With r2SCAN meta-GGA, we obtain for TiV2Mn (Immm, #71) a V/N of 13.2 Å³/atom.
With rigid-ion Morse (force field), we obtain for Al4Zr2TiO12 (R-3, #148) a V/N of 10.0 Å³/atom.
With MACE-MPA-0 (machine-learned potential), we obtain for ZrCoHg (P-62m, #189) a V/N of 17.6 Å³/atom.
With GFN1-xTB (tight binding), we obtain for cubic diamond (C) a V/N of 5.6 Å³/atom. Experiment gives C (Fd-3m) a volume of 5.67 Å³/atom (323 K, diffraction).
Calculations on Be3HgS4 (P-43m, #215) with SCAN0 yield a V/N of 16.7 Å³/atom.
Calculations on Au2CuSn4 (C2/m, #12) with r2SCAN meta-GGA yield a V/N of 22.7 Å³/atom.
Calculations on GeGaBiS (P3m1, #156) with rev-vdW-DF2 yield a V/N of 26.8 Å³/atom.
Calculations on CdI2 (P-3m1) with r2SCAN+D3(BJ) yield a V/N of 36.2 Å³/atom. Experimentally, CdI2 (P3m1) has a volume of 35.47 Å³/atom (diffraction).
With SevenNet-l3i5 (machine-learned potential), we obtain for HfTi3C2N2 (P4mm, #99) a V/N of 10.6 Å³/atom.
Calculations on Zr3NbTi2Ge4 (Amm2, #38) with SevenNet-0 (machine-learned potential) yield a V/N of 18.3 Å³/atom.
Calculations on Cr2Co2NiPt3 (Fmmm, #69) with r2SCAN meta-GGA (remark: doubtful: the cell isn't fully relaxed) yield a V/N of 13.4 Å³/atom.
With PET-OMat-S (machine-learned potential), we obtain for corundum-type V2O3 a V/N of 10.7 Å³/atom. As measured, V2O3 (R-3c) has a volume of 9.88 Å³/atom (diffraction).